Computed values

* Cu4MnS7Si2 in C2: PBEsol+SOC maximum atom-resolved spin moment 4.178 Bohr magnetons, maximum on-site orbital magnetic moment (absolute value) 0.003 Bohr magnetons
* MgMnSi in P4/nmm: PBEsol elastic constant C13 57.26 GPa, elastic constant C33 179.1 GPa, elastic constant C44 50.64 GPa, maximum atom-resolved spin moment 1.790 Bohr magnetons, isotropic Poisson ratio (VRH) 0.265, longitudinal wave velocity of the polycrystalline aggregate 6.718 km s⁻¹
* W3Ni4 in I4/mmm: r2SCAN density 14.54 g/cc, mean NN distance 2.529 Å, unit-cell parameter a 3.110 Å, length of lattice vector c 18.57 Å, average first-shell bond length around the W site 2.723 Å
* La2NiPdPt8 in P-6m2: r2SCAN V/N 18.2 Å^3/atom
* BiSY2 in Fd-3m: PET-OMat-S (machine-learned potential) frequency of the lowest Γ-point optical mode (negative values denote imaginary frequencies) 38.14 cm^-1
* F6HgMn in C2/m: LDA (remark: doubtful: it includes the strain energy of another functional's geometry) E_form -2.10 eV per atom
* AlNi3U2 in P63/mmc: PBEsol+SOC (remark: doubtful) D(E) averaged from about 0.4 eV below to about 0.4 eV above EF 1.881 states/eV per atom, maximum atom-resolved spin moment 0.554 Bohr magnetons, maximum on-site orbital magnetic moment (absolute value) 0.426 Bohr magnetons
* Cl2NiO2Sr2 in I4/mmm, FM ordering: PBEsol V/N 17.0 Å^3/atom
* Ag2CuIn4 in C2/m: r2SCAN-L D(E) averaged from about 0.2 eV below to about 0.2 eV above EF 0.382 states/eV per atom
* La2PdMgSb2O2 in P-4m2: MACE-MPA-0 (machine-learned potential) (remark: without LO-TO splitting) maximum zone-center phonon frequency (no LO-TO splitting) 383 cm^-1
* Cl6Na2SnZn in R3: evGW0@r2SCAN computed minimum direct energy gap 5.286 eV
* Cd5MgSTe5 in Cm, at the lattice parameters of Ca5MgTe5S: r2SCANh computed E_gap 1.14 eV
* Na2O in Fd-3m, under biaxial strain of -1% in the (111) plane: LDA V/N 38.8 Å^3/atom; vs observed: unstrained Na2O (Fm-3m): volume = 14.25 Å³/atom (diffraction)
* BaO2Ta in C2/m: r2SCAN D(E) averaged from about 0.2 eV below to about 0.2 eV above EF 0.815 states/eV per atom, mean Fermi velocity ⟨vF⟩ 2.861 10⁵ m/s
* CrGd2O6 in I-42m: PBEsol+SOC maximum atom-resolved spin moment 6.739 Bohr magnetons, maximum on-site orbital magnetic moment (absolute value) 0.017 Bohr magnetons
* AgAlO8SSe in C2/m, C2/m chemical order, 100% hetero-pairs: BEEF-vdW (remark: doubtful) harmonic mean of the directional hole effective masses 7.723 m_0
* TaIrAgAl in F-43m: PBEsol computed E_gap 0.00 eV
* Fe5Si4W in P4/mmm: PET-OMat-S (machine-learned potential) E_form -0.40 eV per atom
* MgO in P3m1: r2SCAN lowest photon energy hν with α ≥ 10 μm⁻¹ 5.026 eV, R(589 nm) 6.441 %, real part of the complex refractive index at 589 nm 1.680, extinction coefficient κ (λ = 589 nm) 0.000, real part of the complex refractive index at 193 nm 1.869, extinction coefficient κ (λ = 193 nm) 0.307; vs observed: MgO (Fm-3m): refractive index = 1.74 (at 589 nm)
* BeHg4MgS6 in Cm: PET-MAD-S 1.6 (machine-learned potential) V/N 23.1 Å^3/atom
* Fe2Pt5Zn in I4/mmm, treated as non-magnetic: r2SCAN V/N 13.8 Å^3/atom
* GaIn3P4 in Amm2, under biaxial strain of +2.25% in the (001) plane: PBEsol frequency of the lowest Γ-point optical mode (negative values denote imaginary frequencies) 52.98 cm^-1
* MgFeRh4Al2 in P4/mmm: PBEsol bulk elastic modulus 194 GPa
* MnNi2Sc2 in Immm: MACE-MPA-0 (machine-learned potential) (remark: not the ground state) E_form -0.37 eV per atom